First-principles data

Calculations on the (001) surface of ferrous niobate in C2/m, monoclinic (17.9 Å slab) with HISS yield a maximum site-projected spin moment of 3.573 μB.
With vdW-DF-cx, we obtain for MgTe in Fm-3m a G_Hill of 33.71 GPa, a VRH Young's modulus of 82.13 GPa, an elastic stiffness constant C11 of 99.65 GPa, an elastic stiffness constant C12 of 23.05 GPa, an elastic stiffness constant C44 of 30.82 GPa and a Poisson's ratio from the Hill-averaged bulk and shear moduli of 0.218.
With DFT (r2SCAN), we obtain for substitutional Mg on the Bi site (MgBi) in BiAuOS in Cmme, orthorhombic (1 in every 8 substituted) a mean density of states in a window of roughly ±0.4 eV centred on EF of 0.123 states/eV per atom.
With rev-vdW-DF2, we obtain for ordered PbSn₃Se₂.₅S₁.₅ in Cm, monoclinic an electron effective mass m* of 0.21 m_e.
With hybrid DFT (HSE06), we obtain for a neutral Cu antisite on the Pt site (CuPt) (next to 2 Cu and 10 Pt) in L13 CuPt₃ (Pt-rich case, periodic cell with 32 atoms) (remark: doubtful: it includes the strain energy of another functional's geometry) a formation enthalpy of 0.84 eV.
With SCAN+rVV10, we obtain for the (100) surface of GaAg₂Y₈ in C2/m, monoclinic (8.4 Å slab) a mean density of states in a window of roughly ±0.2 eV centred on EF of 1.131 states/eV per atom.
With DFT (r2SCAN), we obtain for TeSe2O6 in P21/c a volume per atom of 16.4 Å³ per atom.
With DFT (r2SCAN), we obtain for the (100) surface of Ag₈As in I4/mmm, tetragonal (4.3 Å slab) a surface energy σ of 1.06 J/m^2.
With DFT (PBEsol), we obtain for the (010) surface of CoNbAs in Pnma, orthorhombic (5.6 Å slab) a surface energy σ of 2.37 J/m^2.
With DFT (PBEsol), we obtain for substitutional Si on the Sn site (SiSn) in SnGe₆ in P1̄, triclinic (1 in every 4 substituted) a unit-cell parameter a of 4.078 Å, a b lattice parameter of 9.097 Å, a c of 9.976 Å, an average distance from the impurity site to the 4 nearest atoms of 2.459 Å and a lattice volume change on a per-atom basis of -2.104 %.
Calculations on a neutral B interstitial in Y8Bi3SbTe4 in R-3m (32-atom cell) with SOGGA11 yield a mean density of states in a window of roughly ±0.4 eV centred on EF of 0.394 states/eV per atom.
Calculations on La4Te2SeS in P2/m with SOGGA yield a ΔHf of -1.85 eV/atom.
Calculations on the (101̄0) surface of ZnPd₂Y₃ in P3̄m1, trigonal (4.3 Å slab) with AM05 (remark: doubtful: it includes the strain energy of another functional's geometry) yield a surface energy σ of 1.39 J/m^2.
With DFT (r2SCAN), we obtain for Ba2TaNbO6 in Fm-3m (remark: doubtful: two programs disagree under PBEsol) a real refractive index (589 nm) of 0.593, an optical extinction coefficient at a wavelength of 589 nm of 0.533 and an optical extinction coefficient at a wavelength of 193 nm of 1.270.
Calculations on the (001) surface of AgCs₂Cl in Cmcm, orthorhombic (14.6 Å slab) with DFT (PBEsol) yield a calculated energy band gap of 0.00 eV.
With LAK, we obtain for substitutional Ag on the Al site (AgAl) (site 1 of 2) in rhombohedral tetraaluminium tricarbide (1 in every 16 substituted) (remark: doubtful: the moment doesn't fit the electron count, so bands are partly filled on this k-mesh) a total magnetic moment per cell of 0.636 μB and a maximum site-projected spin moment of 0.121 μB.
Calculations on a neutral In antisite on the Au site (InAu) (10-fold site) in In₂Au₄Sb in P2₁/m, monoclinic (28-atom host supercell, chemical potentials taken from the elemental phases) with DFT (PBEsol) yield a formation enthalpy of 0.07 eV.
Calculations on the (110) surface of SnCu₂S₂Se in Cmc2₁, orthorhombic (5.8 Å slab) with hybrid DFT (HSE06) yield a CBM depth below vacuum of 4.20 eV.
With hybrid DFT (HSE06), we obtain for substitutional Ni on the Co site (NiCo) in zinc cobaltite in I4₁/amd, tetragonal (1 in every 8 substituted) a calculated widest band gap in the vicinity of the Fermi level of 1.287 eV, a calculated gap between the highest occupied and lowest unoccupied levels of 1.287 eV, a total magnetic moment per cell of 1 μB and a maximum site-projected spin moment of 0.886 μB. When ZnCo2O4 (Fd-3m) is measured, the optical gap is 2.26 eV (film, optical transmission).
Calculations on a neutral Cu antisite on the Al site (CuAl) (8-fold site) in Al₄CuCo₃ in P4/mmm, tetragonal (32-atom host supercell, chemical potentials taken from the elemental phases) with DFT-LDA (remark: doubtful: it includes the strain energy of another functional's geometry) yield a formation enthalpy of 1.78 eV.
With DFT (PBEsol), we obtain for As substituting for Si in La2AlSi in Pmc21 (1 in 8) a substitution energy of -1.10 eV.
Calculations on a neutral Cs vacancy (3-fold site) in Cs2AuCdO in P-1 (30-atom cell, from the pure elements) with optB88-vdW (remark: doubtful: it includes the strain energy of another functional's geometry) yield a formation enthalpy of 1.81 eV.
Calculations on substitutional I on the Cl site (ICl) (site 1 of 2) in NiCs₂BrCl₅ in I4mm, tetragonal (I doping level: 5%) with hybrid DFT (HSE06) yield a calculated widest band gap in the vicinity of the Fermi level of 1.180 eV and a calculated gap between the highest occupied and lowest unoccupied levels of 1.180 eV.
With MS1, we obtain for a neutral O vacancy (VO) (site 1 of 2) in YSrO in P1̄, triclinic (36-atom host supercell, chemical potentials taken from the elemental phases) (remark: doubtful: it includes the strain energy of another functional's geometry) a formation enthalpy of 6.52 eV.
With DFT-LDA, we obtain for the (100) surface of Sc₂YN₃ in P2₁/m, monoclinic (11.3 Å slab) a CBM depth below vacuum of 3.03 eV.
Calculations on Pt₂Fe in P6₃/mmc, hexagonal with DFT (r2SCAN) yield a volume per atom of 14.6 Å³ per atom.
With DFT (PBEsol), we obtain for ordered Mg₀.₂₅Zn₀.₂₅Hg₀.₅S₀.₂₅Te₀.₇₅ in Pm, monoclinic a compression modulus of 44 GPa.
With DFT (PBEsol), we obtain for cerium monosilicide in Pnma, orthorhombic a volume per atom of 22.3 Å³ per atom. As measured, it has a volume of 24.42 Å³/atom (diffraction).
Calculations on the (110) surface of SrGeF6 in Fm-3m (8.9 Å film) with DFT (PBEsol) yield a surface energy σ of 0.55 J/m^2.
Calculations on a neutral Sb vacancy (site 2 of 2) in Sr8BiSb5 in I-4 (28-atom cell, from the pure elements) with DFT (r2SCAN) yield a formation enthalpy of 0.69 eV.
Calculations on NbV₅Ta in P1̄, triclinic with DFT (PBEsol) yield a volume per atom of 14.4 Å³ per atom.
Calculations on a (001) film of Y5GeTe4 (about 9 Å thick, with Lu for the outermost Y) with TASK yield a vacuum work function of 2.31 eV.